Calculated properties

In experiments on unstrained PbO2 (P42/mnm), the volume is 13.88 Å³/atom (diffraction). At the DFT-PBEsol level, lead dioxide (PbO2) [I41/amd, No. 141] (+1% biaxial strain parallel to (100)) shows an atomic volume of 16.3 A^3/atom.
At the DFT-HSE06 level, Ga2Al2PSb3 [P1] shows an atomic volume of 26.6 A^3/atom.
According to DFT (LDA), InSbSe2Te [P3m1] has an atomic volume of 26.4 A^3/atom.
Measurements on LaAlO3 (Pm-3m) find a volume of 11.11 Å³/atom (diffraction). At the SevenNet-l3i5 (machine-learned potential) level, cubic lanthanum aluminate shows an atomic volume of 11.1 A^3/atom.
At the DFT-PBEsol level, MgPb5Se6 [R32] shows an atomic volume of 33.0 A^3/atom.
Measurements on MgAl2S4 (Pnma) find a volume of 19.10 Å³/atom (diffraction). According to vdW-DF3-opt2, magnesium thioaluminate (MgAl2S4) [R-3m, No. 166] has an atomic volume of 20.5 A^3/atom.
In experiments on unstrained HfO2 (P21/c), the volume is 11.53 Å³/atom (diffraction). At the PET-OMAD-S (machine-learned potential) level, monoclinic HfO2 [P21/c] (-2.25% biaxial strain in the (001) plane) shows an atomic volume of 11.1 A^3/atom.
According to DFT-HSE06, V2LiNaSe3S [C2/m, No. 12] has an atomic volume of 16.9 A^3/atom.
According to PBEsol0, Y2MgSe4 [I-4, No. 82] has an atomic volume of 32.2 A^3/atom.
At the DFT-r2SCAN level, Nb4Ga2BC [P312] shows an atomic volume of 14.8 A^3/atom.
Measurements on La2GeI2 (R-3m) at ambient pressure find a volume of 37.51 Å³/atom (diffraction). At the PET-OMat-S+D3(BJ) (machine-learned potential) level, La2GeI2 [R-3m] (at 4 GPa) shows an atomic volume of 32.4 A^3/atom.
In the lab, unstrained Sn3Pd (Cmce) shows a volume of 22.60 Å³/atom (diffraction). According to DFT-r2SCAN, Sn3Pd [Cmce, No. 64] (+2% biaxial strain parallel to (100)) has an atomic volume of 23.6 A^3/atom.